According to r2SCAN meta-GGA, Zr3Ni2PtAl3 (P-62m) has a bulk modulus of 151 GPa.
At the r2SCAN meta-GGA level, MnHfAs$_{2}$ (P$\bar{3}$m1) shows a bulk modulus of 89 GPa.
According to r2SCAN meta-GGA, strontium hexaboride (Pm$\bar{3}$m) has a bulk modulus of 153 GPa.
At the r2SCAN meta-GGA level, Al$_{3}$RhSc$_{3}$Si$_{2}$ (P$\bar{6}$2m) shows a bulk modulus of 118 GPa.
At the r2SCAN meta-GGA level, ZnMgS$_{2}$ (Pmc2$_{1}$) shows a bulk modulus of 68 GPa.
At the r2SCAN meta-GGA level, BaMnRhO6 (P312) shows a bulk modulus of 102 GPa.
At the r2SCAN meta-GGA level, ScZr2In3 (Cmmm) shows a bulk modulus of 89 GPa.
According to r2SCAN meta-GGA, Cr3N2 (I4/mmm) has a bulk modulus of 187 GPa.
At the r2SCAN+U+rVV10 level, CoO$_{2}$F$_{2}$ (P2/c) shows a bulk modulus of 25 GPa.
According to r2SCAN+rVV10, MnBaSe$_{3}$ (C2/c) has a bulk modulus of 44 GPa.
According to r2SCAN meta-GGA, AuY$_{2}$ (Pnma) has a bulk modulus of 67 GPa.
At the r2SCAN meta-GGA level, V$_{9}$Se$_{8}$ (P1) shows a bulk modulus of 58 GPa.
At the r2SCAN meta-GGA level, Ti$_{3}$PN$_{2}$ (P6$_{3}$/mmc) shows a bulk modulus of 230 GPa.
According to r2SCAN+U, WYO$_{4}$ (C2) has a bulk modulus of 163 GPa.
According to r2SCAN meta-GGA, AlAu$_{2}$Hf$_{3}$ (Fd$\bar{3}$m) has a bulk modulus of 143 GPa.
At the r2SCAN+rVV10 level, VNbSe$_{4}$ (P2/m) shows a bulk modulus of 37 GPa.
According to r2SCAN meta-GGA, In$_{3}$Ni$_{2}$Ba$_{2}$ (C2/m) has a bulk modulus of 49 GPa.
According to r2SCAN meta-GGA, Al$_{3}$Cu$_{2}$La$_{3}$ (Cmcm) has a bulk modulus of 48 GPa.
Experimentally, YBO3 (monoclinic pseudo-vaterite, C2/c) has a bulk modulus of 164 GPa (high-pressure powder XRD). At the r2SCAN meta-GGA level, yttrium borate (P$\bar{1}$) shows a bulk modulus of 114 GPa.
According to r2SCAN meta-GGA, Al$_{3}$Rh$_{4}$Ti (P4/mmm) has a bulk modulus of 213 GPa.
At the r2SCAN+U level, K1 Mn1 O2 (P2_1/m, monoclinic) shows a bulk modulus of 66 GPa.
According to r2SCAN meta-GGA, Al$_{3}$Mn (P4$_{2}$/mnm) has a bulk modulus of 92 GPa.
According to r2SCAN meta-GGA, CuZr$_{2}$As (P2$_{1}$/m) has a bulk modulus of 142 GPa.
At the r2SCAN meta-GGA level, In$_{7}$Sr$_{11}$ (Fm$\bar{3}$m) shows a bulk modulus of 26 GPa.